Calculations on ordered Mg0.25Zn0.75CN2 [R-3m] with LAK yield a calculated minimum direct band gap of 3.265 eV.
Calculations on Ba2LuBiO6 [C2/m] with HSE06 yield a calculated minimum direct band gap of 3.658 eV and a total energy with respect to the R-3 structure of -0.12 meV/atom.
With HSE06, we obtain for ZnInGaSe3Te [P1] a calculated minimum direct band gap of 1.955 eV and a hole effective mass (harmonic mean over directions) of 0.341 m_0.
With HSEsol, we obtain for SrSiF [R-3m] a calculated minimum direct band gap of 1.848 eV and a hole effective mass (harmonic mean over directions) of 1.194 m_0.
Calculations on ordered Ga0.4Al0.6P [Cm] ([100] axis strained uniaxially by +0.75%) with HSE06 yield a calculated minimum direct band gap of 2.757 eV and a median energy of optical transitions of 5.521 eV.
Calculations on Li3Hg2In3Se8 [P-4] with PBE0 yield a calculated minimum direct band gap of 2.342 eV.
Calculations on C3HClTe3 [P21/c] (at p = 4 GPa) with HSE06+D3(BJ) yield a calculated minimum direct band gap of 1.351 eV and a hole effective mass (harmonic mean over directions) of 1.234 m_0.
With PBEsol, we obtain for ordered Rb0.5K0.5Br0.5I0.5 [P4/mmm] ((110) biaxial strain, ε = +1.6%) a calculated minimum direct band gap of 3.932 eV.
Calculations on C6H11AuCl2S3 [P212121] with r²SCAN+D3(BJ) (remark: doubtful: the cell isn't fully relaxed) yield a calculated minimum direct band gap of 3.609 eV.
Calculations on Sc5YN6 [P4/mmm] with r²SCAN yield a calculated minimum direct band gap of 0.321 eV.
With r²SCANh, we obtain for ordered In0.625Ga0.375S [Pm] a calculated minimum direct band gap of 2.391 eV.
Calculations on Ca2ScO3F [P4/nmm] with MS-PBEl yield a calculated minimum direct band gap of 4.312 eV.
With HSE06, we obtain for Cd3Zn3Se5Te [P3m1] (+0.8% biaxial strain in the (0001) plane) a calculated minimum direct band gap of 1.369 eV, a total energy per atom referenced to zero strain of 0.829 meV/atom and an average in-plane stress (tensile positive) of 0.751 GPa.
With PBEsol+D3, we obtain for MgHg2Zn3Te6 [Pmm2] a calculated minimum direct band gap of 0.720 eV.
Calculations on ordered Ag2FeSnSe3.5S0.5 [Pm] (at p = 4 GPa) with HSE12s yield a calculated minimum direct band gap of 1.346 eV and a largest on-site spin moment of 3.579 μB.
Calculations on ordered K0.5Na0.5TaO3 [Amm2] (at p = 2.5 GPa) with PBEsol yield a calculated minimum direct band gap of 2.349 eV.
With r²SCAN+D3(BJ), we obtain for C14H14N4S4 [P-1] (remark: doubtful: the gap is so narrow that the bands may be crossed or inverted) a calculated minimum direct band gap of 0.118 eV.
With HSE06, we obtain for Ag2SnTiTe4 [Fmm2] a calculated minimum direct band gap of 0.690 eV and a hole effective mass (harmonic mean over directions) of 0.216 m_0.
Calculations on C8H26Al2N4 [P-1] (at p = 1.5 GPa) with evGW0@r²SCAN yield a calculated minimum direct band gap of 6.622 eV.
Experiment gives unstrained CuGaS2 (chalcopyrite, I-42d) a band gap of 2.43 eV. Calculations on chalcopyrite CuGaS2 ((110) biaxial strain, ε = -1.2%) with HSE06 yield a calculated minimum direct band gap of 2.268 eV.
With vdW-DF-C09, we obtain for LiZn4As3 [R-3m] (remark: doubtful: the gap is so narrow that the bands may be crossed or inverted) a calculated minimum direct band gap of 0.207 eV.
With PBEsol, we obtain for Ba3In2As2P2 [Cm] (remark: doubtful: the gap is so narrow that the bands may be crossed or inverted) a calculated minimum direct band gap of 0.318 eV.
With GW (G₀W₀@PBEsol), we obtain for ordered TlBr0.8I0.2 [C2/m] ((001) biaxial strain, ε = +1.5%) a calculated minimum direct band gap of 3.082 eV.
Calculations on Sn7STe6 [C2/m] (on the lattice of Pb7STe6) with MS0 (remark: doubtful: the gap is so narrow that the bands may be crossed or inverted) yield a calculated minimum direct band gap of 0.166 eV.
Calculations on ordered Cd0.875Hg0.125Se0.125Te0.875 [Pmm2] with M06 yield a calculated minimum direct band gap of 1.464 eV.
With HSE06+D3, we obtain for CTe2 [Pbcn] a calculated minimum direct band gap of 1.608 eV and a hole effective mass (harmonic mean over directions) of 0.494 m_0.
Calculations on ordered In0.75Al0.25As0.5Sb0.5 [P-4m2] ([100] axis strained uniaxially by +2.4%) with B3PW91 yield a calculated minimum direct band gap of 0.653 eV.
With HSE06, we obtain for Cd3SbI3 [Pm] a calculated minimum direct band gap of 1.463 eV.
Calculations on PbSiO3 [Pm-3m] with HSE06 yield a calculated minimum direct band gap of 4.277 eV and a hole effective mass (harmonic mean over directions) of 0.482 m_0.
With HSE06+D3(BJ), we obtain for ordered TiCl1.5Br1.5 [Amm2] ((010) biaxial strain, ε = +3%) a calculated minimum direct band gap of 1.652 eV.
Calculations on LaSH [P-6m2] with HSE06 yield a calculated minimum direct band gap of 3.445 eV and a hole effective mass (harmonic mean over directions) of 0.389 m_0.
With rev-vdW-DF2, we obtain for HfO3 [Cmcm] ((010) biaxial strain, ε = +1%) a calculated minimum direct band gap of 3.084 eV.